Q: What does RPA@r2SCAN give for CrN in Pnma, No. 62?
A: The E_form is -0.54 eV per atom.
When CrN (Fm-3m) is measured, the formation enthalpy is -29.8 kcal/mol (298 K).

Task: estimate the DFT-HSE06 result for Ba2Ca2Mg3Cd in Fmmm (1 + 1 superlattice).
Answer: E_form -0.08 eV per atom

Q: What does DFT-r2SCAN give for TaNbPd2 in Pmma (1 + 1 superlattice)?
A: The electronic density of states near the Fermi level (within about 0.4 eV) is 0.680 states/eV per atom.

Q: What does DFT-HSE06 give for Pd₆CuAuIn₂ in P1̄, No. 2 ((2+2) SL)?
A: The calculated band-gap energy is 0.00 eV.

Q: What does DFT-PBEsol give for TiVN₂ in R3̄m, No. 166 ((2+2) SL)?
A: The E_form is -1.57 eV per atom.

Q: What does OFR2 give for KRuO₃ in Pm3̄m, No. 221?
A: The electronic density of states near the Fermi level (within about 0.4 eV) is 0.756 states/eV per atom.

Task: estimate the DFT-HSE06 result for Zr₂Ti₂Ag in Cmmm, No. 65 ((1+1) SL).
Answer: mean atomic volume 19.7 A^3/atom

Q: What does SevenNet-0 (machine-learned potential) give for PdCuTe₂Se₂ in P2/m, No. 10 ((1+1) SL)?
A: The max. Γ phonon freq. (computed cell) is 163.3 1/cm.

Task: estimate the MACE-MPA-0 (machine-learned potential) result for Ta₂Zn₃Pt₃ in Pmc2₁, No. 26 ((2+2) SL).
Answer: incompressibility 140 GPa

Q: What does DFT-PBEsol give for MgIr₂CoC in P4/mmm, No. 123?
A: The mean atomic volume is 12.3 A^3/atom.

Task: estimate the BLYP result for IrGa₂ in C2/m, No. 12 (remark: doubtful: it includes the strain energy of another functional's geometry).
Answer: E_form -0.27 eV per atom

Q: What does DFT-PBEsol give for ordered Ta₀.₅Nb₀.₅Co₂ in F4̄3m, No. 216 ((1+1) SL)?
A: The mean atomic volume is 12.2 A^3/atom.

Task: estimate the DFT-r2SCAN result for TiPt4 in R-3m.
Answer: theoretical density 17.93 g/cc, mean nearest-neighbor separation 2.717 Å, lattice parameter along the a axis 2.792 Å, unit-cell parameter c 34.06 Å and average distance between Pt and its 12 nearest neighbours 2.804 Å

Task: estimate the v2-sregTM result for TaMnFe in Imma, No. 74.
Answer: electronic density of states near the Fermi level (within about 0.4 eV) 1.391 states/eV per atom

Q: What does DFT (LDA) give for ordered Zn₀.₅Cd₀.₅CN₂ in R3̄m, No. 166 ((1+1) SL) (remark: doubtful)?
A: The harmonic mean of the directional hole effective masses is 0.650 m_0.

Task: estimate the MACE-MPA-0+D3(BJ) (machine-learned potential) result for ordered In₀.₅Ga₀.₅As in P3m1, No. 156 ((1+1) SL).
Answer: incompressibility 58 GPa

Q: What does EAM (force field) give for W₂Pt₂AlCu in P4mm, No. 99 ((1+1) SL)?
A: The Voigt–Reuss–Hill shear modulus is 38.27 GPa, the VRH Young's modulus is 105.0 GPa, the max. Γ phonon freq. (computed cell) is 265.7 1/cm, the Poisson's ratio (Hill) is 0.372, the speed of sound (longitudinal, polycrystalline) is 3.493 km s⁻¹ and the S-wave velocity of the polycrystalline material is 1.579 km s⁻¹.

Task: estimate the SevenNet-0 (machine-learned potential) result for Li2Lu2Pd2SiGe in P3m1 (3 + 3 superlattice).
Answer: Voigt–Reuss–Hill shear modulus 10.14 GPa, VRH Young's modulus 29.30 GPa, Poisson's ratio (Hill) 0.445, speed of sound (longitudinal, polycrystalline) 3.443 km s⁻¹, S-wave velocity of the polycrystalline material 1.089 km s⁻¹ and Debye characteristic temperature from elastic data 145.2 K

Q: What does DFT-r2SCAN give for GdLuO₃ in P3̄m1, No. 164 ((2+2) SL)?
A: The E_form is -3.77 eV per atom.

Q: What does DFT-r2SCAN give for NbAs₂ in C2/m, No. 12?
A: The E_form is -0.62 eV per atom.

Task: estimate the MACE-MPA-0 (machine-learned potential) result for TiTaCo in Fmmm, No. 69.
Answer: incompressibility 169 GPa

Q: What does LDA+U give for ordered NdCd₀.₅Hg₀.₅ in P4/mmm, No. 123 ((1+1) SL) (remark: doubtful: the run may have ended in a false, metastable or unconverged electronic or spin state)?
A: The net magnetization is 2.08 μB/atom.

Q: What does MACE-MPA-0 (machine-learned potential) give for ordered CuAsSe₀.₅S₀.₅ in P2₁/c, No. 14 ((2+2) SL)?
A: The E_form is -0.15 eV per atom.

Q: What does rSCAN give for NbWIr₆ in P6̄m2, No. 187 ((1+1) SL)?
A: The electronic density of states near the Fermi level (within about 0.4 eV) is 0.460 states/eV per atom.

Q: What does DFT-r2SCAN give for NbIr3 in Pm-3m?
A: The lattice parameter along the a axis is 3.904 Å, the theoretical density is 18.69 g/cc, the mean nearest-neighbor separation is 2.761 Å and the average distance between Ir and its 12 nearest neighbours is 2.761 Å.
When it is measured, a = 3.89 Å (diffraction) and the density is 18.8 g/cm³ (L12).

Task: estimate the DFT-r2SCAN result for zircon-type HfSiO₄ (remark: doubtful).
Answer: CBM effective mass 4.68 m_0

Task: estimate the PET-OMat-S (machine-learned potential) result for TiCo₂CuAlGa in Pmm2, No. 25 ((1+1) SL).
Answer: incompressibility 140 GPa

Q: What does PET-OMat-S (machine-learned potential) give for ScSe₂ in P4/nmm, No. 129?
A: The E_form is -1.27 eV per atom.

Task: estimate the DFT-PBEsol result for CsCl-type VRu.
Answer: mean atomic volume 13.1 A^3/atom
In the lab, it shows a volume of 13.50 Å³/atom (diffraction).

Task: estimate the PET-OMAD-S (machine-learned potential) result for Sc3BiSbTe in P2/c (2 + 2 superlattice).
Answer: mean atomic volume 25.0 A^3/atom

Task: estimate the DFT-r2SCAN result for PdPt₂NiSiGe in P3m1, No. 156 ((4+4) SL).
Answer: electronic density of states near the Fermi level (within about 0.4 eV) 0.320 states/eV per atom

Task: estimate the DFT-r2SCAN result for HfInN₂ in P4/mmm, No. 123 ((3+3) SL).
Answer: theoretical density 10.94 g/cc, mean nearest-neighbor separation 2.263 Å, lattice parameter along the a axis 3.227 Å, unit-cell parameter c 14.05 Å, average distance between Hf and its 6 nearest neighbours 2.288 Å and average distance between In and its 6 nearest neighbours 2.317 Å